compound & symmetry & case & method & remark & result & experimental value \\
\hline
half-Heusler yttrium platinum antimonide & - & - & SevenNet-l3i5+D3(BJ) (machine-learned potential) & - & longitudinal speed of sound in a polycrystal 4.102 km/s; transverse speed of sound in a polycrystal 2.052 km/s; elastic Debye temperature 239.6 K & longitudinal speed of sound = 4.409 km/s (polycrystal, 92.4% dense, ultrasonic pulse echo), transverse speed of sound = 2.512 km/s (polycrystal, 92.4% dense, ultrasonic pulse echo), Debye temperature = 283 K (polycrystal, 92.4% dense, from elastic constants, from ultrasonic pulse-echo speeds of sound) \\
AgLiNb2O6 & R3 & on the lattice of NaLiNb2O6 & HSE06@PBE & - & theoretical smallest direct gap 4.312 eV & - \\
Y3InS3Se3 & R3m & - & PBE+D3(BJ) & - & volume 25.5 Å³/atom & - \\
Ti2S3Se & - & 2D form, +2% uniaxial strain along a shortest lattice vector & DFT (PBE) & doubtful & ionization potential 6.54 eV & - \\
alpha-Sn2P2O7 & P21/c & -1.5% biaxial strain in the (001) plane & DFT (PBEsol) & - & volume 14.8 Å³/atom & unstrained Sn2P2O7 (P-1): volume = 15.19 Å³/atom (293 K, diffraction) \\
matlockite-type yttrium oxychloride & - & -1.5% biaxial strain in the (001) plane & MACE-MPA-0 (machine-learned potential) & - & volume 16.7 Å³/atom & unstrained YOCl (P4/nmm): volume = 16.75 Å³/atom (diffraction) \\
BaAg2O2 & I41/amd & +0.5% biaxial strain in the (110) plane & PW91 & - & theoretical band gap 1.67 eV & - \\
Si11C & Pm & -0.5% biaxial strain in the (001) plane & r2SCAN meta-GGA & - & longest distance from Si to its first shell of neighbours 2.435 Å; strain normal to the (001) plane 0.204 % & - \\